Computed values

Formula & Space group & System & Functional & Remark & Result & measured \\
\hline
Sr₃InCrO₆ & No. 167 & Si replacing In, 1/4 substitution & DD-RSH-CAM & not the ground state; doubtful: the moment doesn't fit the electron count, so bands are partly filled on this k-mesh & calculated largest spacing between adjacent energy levels near the Fermi level 4.681 eV; calculated occupied-unoccupied gap 0.000 eV; net spin magnetization integrated over the cell 12 Bohr magnetons; largest on-site spin moment 2.662 Bohr magnetons & - \\
Ca₂MnI₆ & - & neutral Mn-on-Ca antisite defect in a sheet, 36 atoms/cell & r²SCAN & - & E_vac − E_CBM 3.56 eV & - \\
CV₂ & No. 164 & Bi replacing vanadium, 1/18 substitution & r²SCAN & - & lattice parameter along the a axis 2.901 Å; unit-cell edge length c 4.609 Å; average of the 3 shortest interatomic distances from the doping site 2.381 Å; volume change per atom 4.153 % & - \\
RhCo₃Ni₂ & No. 156 & - & GGA-PBEsol & - & E_f 0.06 eV/atom & - \\
(100)-oriented CdSn₄Se₅ surface & No. 139 & film thickness 8.4 Å & HSE & - & calculated smallest valence-to-conduction band gap at the same k-point 1.458 eV & - \\
Ru₆Ge₂Si & No. 189 & - & r2SCAN+rVV10 & - & volume 13.4 A^3/atom & - \\
Nb2V3Al & R-3m & - & DFT-LDA & - & N(E) within ~0.4 eV of EF 1.102 states/eV per atom & - \\
(001)-oriented Sn₃Ge₄ surface & No. 12 & slab thickness 12.8 Å, H-passivated & GGA-PBEsol & - & ionization energy 4.39 eV & - \\
Cu2ZnSnS4 & I-42m & - & vdW-DF-cx & - & bulk modulus B0 76 GPa & Cu2ZnSnS4 (ordered kesterite, I-4): bulk modulus = 74 GPa (300 K, high-pressure powder XRD) \\
ordered Mg₀.₅Cd₀.₅TiN₂ & No. 7 & - & r²SCAN & - & me* 1.33 m0 & - \\
ZrSn₄S₂Se₈ & No. 8 & - & r2SCAN+D3(BJ) & - & average spacing between adjacent layers 6.215 Å & - \\
Co5Sn7 & I4mm & Ru substituting for Co (9-fold site), 1 in 15 & MS1 & - & N(E) within ~0.4 eV of EF 0.578 states/eV per atom & - \\
LaAgGa₂Al & No. 119 & - & GGA-PBEsol & - & volume 19.9 A^3/atom & - \\
D022 TiAl₃ & - & Hg replacing Al (site 1 of 2), 1/27 substitution & GGA-PBEsol & - & N(E) within ~0.4 eV of EF 0.492 states/eV per atom & - \\
(001)-oriented Sn₂Se₃ surface & No. 62 & film thickness 21.4 Å & HSE & doubtful: it includes the strain energy of another functional's geometry & surface formation energy 0.04 J/m2 & - \\
CdAl2S3Se & P1 & neutral Cd vacancy, 35-atom cell & HSE & - & calculated largest spacing between adjacent energy levels near the Fermi level 2.577 eV; calculated occupied-unoccupied gap 2.577 eV & - \\